{"compound": "monoclinic Sr₇BaSi₄Se₆", "space_group": "P2₁/m", "method": "hybrid DFT (HSE06)", "calculated lowest direct bandgap [eV]": 1.70, "calculated energy gap including spin-orbit interaction [eV]": 1.67}
{"compound": "monoclinic AlIn₂K₂CsSe₆", "space_group": "C2", "method": "r2SCAN+rVV10", "calculated lowest direct bandgap [eV]": 2.17}
{"compound": "tetragonal Mn₂MgBaKAs₃", "space_group": "P4/nmm", "method": "hybrid DFT (HSE06)", "calculated lowest direct bandgap [eV]": 1.37}
{"compound": "trigonal Ti₂Ge₂F₁₅", "space_group": "P3", "method": "r2SCAN+U+rVV10", "calculated lowest direct bandgap [eV]": 2.64}
{"compound": "monoclinic Si₆O₁₁S₂", "space_group": "C2", "method": "HSEsol", "calculated lowest direct bandgap [eV]": 3.36, "D_calc [g/cm3]": 2.20, "decomposition energy (negative if stable) [meV atom⁻¹]": 35}
{"compound": "Cu3MoAsSe3", "space_group": "Cm", "method": "hybrid DFT (HSE06)", "calculated lowest direct bandgap [eV]": 1.40, "calculated energy gap including spin-orbit interaction [eV]": 1.15}
{"compound": "orthorhombic WTl₂O₄", "space_group": "Fddd", "method": "hybrid DFT (HSE06)", "calculated lowest direct bandgap [eV]": 3.83}
{"compound": "Bi3Al3W2Se13", "space_group": "P312", "method": "HSE06+D3", "calculated lowest direct bandgap [eV]": 1.35, "calculated energy gap including spin-orbit interaction [eV]": 0.85, "D_calc [g/cm3]": 7.29, "decomposition energy (negative if stable) [meV atom⁻¹]": 72}
{"compound": "triclinic Al₁₆InAg₁₅Te₈S₂₄", "space_group": "P1", "method": "r2SCANh", "calculated lowest direct bandgap [eV]": 2.06, "calculated energy gap including spin-orbit interaction [eV]": 1.91, "D_calc [g/cm3]": 4.34, "decomposition energy (negative if stable) [meV atom⁻¹]": 79}
{"compound": "PbSb2O6-type MnSb₂O₆", "method": "r2SCANh", "calculated lowest direct bandgap [eV]": 2.64, "calculated energy gap including spin-orbit interaction [eV]": 2.64, "D_calc [g/cm3]": 6.03, "decomposition energy (negative if stable) [meV atom⁻¹]": 30, "expt.": "MnSb2O6 (P321): band gap 1.78 eV (nanostructure, photoacoustic spectroscopy)"}
{"compound": "BiCuP2Se6", "space_group": "P-31c", "method": "HSE06+D3", "calculated lowest direct bandgap [eV]": 1.84, "D_calc [g/cm3]": 5.78, "decomposition energy (negative if stable) [meV atom⁻¹]": 7, "expt.": "band gap 1.2 eV (powder, 295 K, diffuse reflectance)"}
{"compound": "rhombohedral Cr₂NiO₄", "space_group": "R-3m", "method": "r2SCAN+U", "calculated lowest direct bandgap [eV]": 2.35, "expt.": "Cr2NiO4 (spinel, Fd-3m): optical gap 1.8 eV (ceramic, 298 K, UV-Vis absorption)"}